Computed values

compound	space group	system	measured	theory	remark	result
PbSn2ZnSe4	Cm	-	-	LDA	-	computed E$_g$ 0.26 eV
L12 Fe3Pt	Pm-3m	-	saturation moment per atom 2.2 μB (Cu3Au (L1_2) type, ordered, extrapolated to 0 K, magnetization)	PBEsol+SOC	-	total magnetic moment per atom 2.12 μB per atom
SnMoW	I4/mmm, tetragonal	(001)-plane biaxial strain: -0.5%	-	HSE12s	-	density of electronic states g(E) within roughly 0.2 eV on either side of the Fermi level 0.224 states/eV per atom; strain energy per atom 1.214 meV atom⁻¹; mean in-plane stress (negative in compression) -1.974 GPa
SrEuSb$_2$As$_2$	Pm, monoclinic	-	-	PBEsol	-	volume per atom 26.4 Å³/atom
LaCsTe$_2$	P6$_3$/mmc, hexagonal	-	-	PBEsol	-	E$_f$ -1.46 eV/atom
In2GaAlSe4	C2	+3% biaxial strain in the (001) plane	-	PBEsol	-	computed E$_g$ (direct) 1.599 eV
Nb6RhGa	Pm-3	-	-	HSE06	-	density of electronic states g(E) within roughly 0.2 eV on either side of the Fermi level 0.848 states/eV per atom
GaZn$_2$Ti$_3$	P4/mmm, tetragonal	-	-	HSE06	without LO-TO splitting	maximum zone-center phonon frequency (no LO-TO splitting) 251 cm-1
SnPb$_4$SSe$_4$	R3m, rhombohedral	-	-	BEEF-vdW	-	volume per atom 29.9 Å³/atom
CuAu-ordered Ga$_{0.5}$Al$_{0.5}$As	P$\bar{4}$m2, tetragonal	at 1 GPa	-	PBEsol	-	computed E$_g$ 1.05 eV
NaGaTe₂	P3̄m1	on the lattice of NaInTe2	-	HSE06	-	computed E$_g$ 0.58 eV
ZnSrSb	C2/m, monoclinic	-	-	r2SCAN	-	electron effective mass 0.36 mₑ
In$_3$Cu$_3$NbTa	P4mm, tetragonal	-	-	LDA	-	volume per atom 16.4 Å³/atom
ZnAuCd$_2$Ba	I4mm, tetragonal	-	-	PBEsol	-	electron-phonon resistivity at 300 K 25.2 μΩ-cm
BaMg2P2O8	R-3	-	-	PBEsol	-	wavenumber of the lowest-lying optical phonon at the Brillouin zone centre (negative if imaginary) 84.66 cm-1; average high-frequency dielectric constant 2.936; n$_∞$ (orientational average) 1.714; birefringence Δn (n$_e$ − n$_o$) -0.003
InZnRbBr$_6$	P312, trigonal	-	-	r2SCAN	-	wavenumber of the lowest-lying optical phonon at the Brillouin zone centre (negative if imaginary) 45.52 cm-1; average high-frequency dielectric constant 3.105; n$_∞$ (orientational average) 1.762; birefringence Δn (n$_e$ − n$_o$) -0.174
chalcopyrite copper aluminum diselenide	-	-	-	rVV10	without LO-TO splitting	maximum zone-center phonon frequency (no LO-TO splitting) 345 cm-1
AlPtTi	P6$_3$/mmc, hexagonal	uniaxial strain ε = +1.2% along [11$\bar{2}$0]	-	r2SCAN	-	volume per atom 15.3 Å³/atom
SnSe (tin selenide)	Cmc2$_1$, orthorhombic	-	SnSe (Pnma): formation enthalpy -89.96 kJ/mol	r2SCAN+rVV10	-	E$_f$ -0.47 eV/atom
AuSr$_2$P	R$\bar{3}$m, rhombohedral	-	-	LDA	-	computed E$_g$ (direct) 0.398 eV
SnAgP	R3m, rhombohedral	-	-	PET-OMat-S+D3(BJ) (machine-learned potential)	-	compression modulus 46 GPa
La3YO	Pm-3m	at 1 GPa	-	HSE06	-	computed E$_g$ 0.00 eV
Ru$_2$O$_3$ (ruthenium(III) oxide)	Immm, orthorhombic	-	-	PBEsol	without LO-TO splitting	maximum zone-center phonon frequency (no LO-TO splitting) 559 cm-1
Al$_2$Rh$_3$La	P6/mmm, hexagonal	at the lattice parameters of LaAg$_3$Al$_2$	-	HSE12s+SOC	doubtful	density of electronic states g(E) within roughly 0.2 eV on either side of the Fermi level 0.530 states/eV per atom
Zr2IClBr4	Pm	-	-	MGGAC	-	computed E$_g$ (direct) 0.644 eV
L12 Pd$_3$V	-	(111)-plane biaxial strain: +2.4%	unstrained Pd3V (I4/mmm): volume 14.34 Å³/atom (diffraction)	HSE06	not the ground state	volume per atom 15.4 Å³/atom
NbSb	P2$_1$3, cubic	-	-	HSE06	-	computed E$_g$ 0.00 eV
ZrNiSn	P63mc	on the lattice of ZrPdSn	-	LAK	-	density of electronic states g(E) within roughly 0.2 eV on either side of the Fermi level 0.208 states/eV per atom
Al$_3$Pd$_2$Ag$_2$	Imm2, orthorhombic	-	-	HISS	doubtful: it relaxed to a cell whose proportions differ from the given one's by over 8%	volume per atom 15.5 Å³/atom
BiSbSeTe$_2$	P2/m, monoclinic	uniaxial strain ε = +0.75% along [010]	-	rVV10	-	volume per atom 33.2 Å³/atom
BaCa2As2	P-3m1	on the lattice of BaCa2P2	-	PBEsol	-	wavenumber of the lowest-lying optical phonon at the Brillouin zone centre (negative if imaginary) 87.21 cm-1
In2GeBi2	C2/m	-	-	BLYP	doubtful	density of electronic states g(E) within roughly 0.2 eV on either side of the Fermi level 0.361 states/eV per atom